reidite (ZrSiO₄)
functional: HSE
mean atomic volume: 10 Å³ per atom
observed: volume = 10.09 Å³/atom (diffraction)

NbAl (space group Fd-3m, cubic), lattice fixed to that of WAl
functional: vdW-DF2
density of states within about 0.2 eV of the Fermi energy: 0.774 states/eV per atom
⟨vF⟩: 3.922 10⁵ m/s

LaLuZrGa2 (space group I-4m2), at 4 GPa
functional: GGA-PBEsol
remark: without LO-TO splitting
highest optical phonon frequency at Γ: 240 cm⁻¹

ordered Mg₀.₂Hg₀.₈S₀.₂Te₀.₈ (space group Imm2, orthorhombic)
functional: PET-OMat-S (machine-learned potential)
min. optical phonon freq. at Γ (imag. as negative): 16.27 cm⁻¹
mean phonon thermal conductivity κph at a temperature of 300 K: 0.624 W/(m K)
orientation-averaged phonon thermal conductivity at 300 K for isotopically pure material: 0.627 W/(m K)

MgZrN₂ (space group R-3m, rhombohedral), (0001) in-plane biaxial strain of -3%
functional: r²SCAN
mean atomic volume: 11 Å³ per atom

BaTlO₆I (space group P312, trigonal)
functional: CAM-B3LYP
calculated minimum direct energy gap: 6.250 eV

InAl₂NP₂ (space group I-4m2, tetragonal)
functional: GGA-PBEsol
shear sound speed (polycrystalline): 3.384 km s⁻¹
ΘD (elastic): 432.6 K

Ta₃NbMo₃Pt (space group Pmmm, orthorhombic)
functional: GGA-PBEsol
polycrystalline longitudinal sound velocity: 5.131 km s⁻¹
shear sound speed (polycrystalline): 2.584 km s⁻¹
ΘD (elastic): 340.1 K

FeNi3 (space group I4/mmm)
functional: r²SCAN
density of states within about 0.4 eV of the Fermi energy: 0.759 states/eV per atom
electron spin polarization in an energy window around EF: -62.14 %
highest phonon frequency at q = 0 for the cell used in the calculation: 287.6 cm⁻¹
maximum local spin moment: 3.135 μB
observed: FeNi3 (Cu3Au type (L1_2), Pm-3m): ordered moment = 2.97 μB (for Fe, 298 K, neutron diffraction and magnetization)

Ba₂PtO₄ (space group Pbam, orthorhombic)
functional: TASK
average electron effective mass: 6.04 m0

CdZnGeSe₄ (space group I-4, tetragonal), under uniaxial strain of -1.2% in the [100] direction
functional: GGA-PBEsol
strain energy: 0.321 meV per atom
stress along the uniaxial loading direction (positive for tension): -0.339 GPa

Sn₃Ge₈Pb (space group P3m1, trigonal), biaxially strained by -2.25% in the (11-20) plane, cell otherwise fixed
functional: GGA-PBEsol
calculated bandgap: 0.0 eV

BaLaCu₂Bi₂ (space group P-3m1, trigonal)
functional: GGA-PBEsol
bulk modulus B: 55 GPa

SrAl₄O₇ (space group C2/c, monoclinic), ε = +2% along [010], all other strain components zero
functional: DD-r²SCANH
calculated minimum direct energy gap: 7.549 eV
observed: SrAl4O7 (C2/c): optical gap = 5.11 eV (powder, doped with 15% Dy3+, combustion synthesis, UV absorption)

ordered Sn₀.₂₅Ge₀.₇₅Se₀.₂₅Te₀.₇₅ (space group R3m, rhombohedral)
functional: DFT-LDA
mean atomic volume: 26 Å³ per atom

Ca₂Ga₃Ge (space group Cm, monoclinic)
functional: GGA-PBEsol
mean atomic volume: 21 Å³ per atom

BaCaPbBi (space group Pmmm, orthorhombic)
functional: HSE
density of states within about 0.2 eV of the Fermi energy: 0.428 states/eV per atom
⟨vF⟩: 8.569 10⁵ m/s

MnBi₂ (space group Pnnm, orthorhombic)
functional: PET-OMat-S (machine-learned potential)
remark: not the ground state
heat of formation: 0.2 eV/atom

Li₂O (space group P4₂/mnm, tetragonal), under uniaxial strain of +0.75% in the [100] direction
functional: PBEsol+D3(BJ)
strain energy: -0.017 meV per atom
stress along the uniaxial loading direction (positive for tension): -0.132 GPa

TaSi₄C₅ (space group P3m1, trigonal)
functional: GGA-PBEsol
density of states within about 0.2 eV of the Fermi energy: 0.285 states/eV per atom

BaPdBiO₆ (space group P312, trigonal), lattice fixed to that of BaPdSbO₆
functional: HSE
remark: without LO-TO splitting
highest optical phonon frequency at Γ: 684 cm⁻¹

Ga₄Sn (space group C2/m, monoclinic)
functional: PET-OMat-S (machine-learned potential)
remark: doubtful: it relaxed to a cell whose proportions differ from the given one's by over 8%
bulk modulus B: 42 GPa

Mg₂Pb₃S₃Se₂ (space group R-3m, rhombohedral)
functional: DFT-LDA
calculated minimum direct energy gap: 0.719 eV

AgCu₂Cl₄ (space group I-4, tetragonal)
functional: r²SCAN
min. optical phonon freq. at Γ (imag. as negative): 41.99 cm⁻¹